With r2SCAN meta-GGA, we obtain for ScBiSe₃ in P2₁/m an E_form of -1.2 eV per atom.
Calculations on Ti₂Nb₃N₅ in P6̄m2 with mBEEF (remark: doubtful) yield an E_form of -1.3 eV per atom.
With MS0, we obtain for AgMn₂InTe₄ in I4̄2m a largest atomic spin magnetic moment of 4.341 μ_B.
With AM05, we obtain for VCrO₂ in R3̄m (lattice fixed to that of VMoO₂) a calculated band-gap energy of 0.0 eV.
As measured, NiSi (Pnma) has a highest zone-centre phonon of 398 cm⁻¹ (film, Raman scattering at room temperature). Calculations on NiSi in Pmmn (on the lattice of NiAl) with HSE06 hybrid DFT (remark: without LO-TO splitting) yield a maximum zone-center phonon frequency (no LO-TO splitting) of 285 1/cm.
Calculations on Sr₂LaYAg₂Se₆ in Cm with r2SCAN meta-GGA yield a hole eff. mass (directional harmonic avg.) of 0.430 m_0, a VRH shear modulus G of 24.74 GPa, a polycrystalline Young's modulus (Hill) of 63.90 GPa, a Poisson's ratio ν_H in the Hill approximation of 0.292 and an aggregate compressional wave velocity V_P of 3.888 km/s.
Calculations on ordered In₀.₃₇₅Ga₀.₆₂₅As in R3m with HSE06 hybrid DFT yield a calculated smallest direct gap of 0.588 eV.
With HSE06 hybrid DFT, we obtain for WRu3 in Cmmm (on the lattice of WMo3) a calculated band-gap energy of 0.0 eV.
Calculations on Hf₃CN₂ in Immm (lattice fixed to that of Ti₃CN₂) with HSE06 hybrid DFT yield a calculated band-gap energy of 0.0 eV.
With GGA-PBEsol, we obtain for ScHf₂Cu₃ in P4/mmm an elastic stiffness constant C33 of 157.4 GPa, an elastic stiffness constant C44 of 49.63 GPa, a polarization-averaged intraband plasma energy of 4.296 eV, a basal-plane Drude plasma energy ħω_p of 4.447 eV, a c-axis unscreened plasma energy of 3.977 eV and a mean ρ_0 × λ over crystal directions of 8.858 10⁻¹⁶ Ω m².
Calculations on LiInTe₂ in R3̄m with PET-MAD-S 1.6 (machine-learned potential) yield a lowest q = 0 optical phonon frequency ν_opt (minus sign if imaginary) of 52.83 1/cm.
With HSE06 hybrid DFT, we obtain for Cs₂NiPdCoS₄ in C2/m an average distance from Pd to its 4 nearest neighbors of 2.351 Å and an average distance from Ni to its 4 nearest neighbors of 2.219 Å.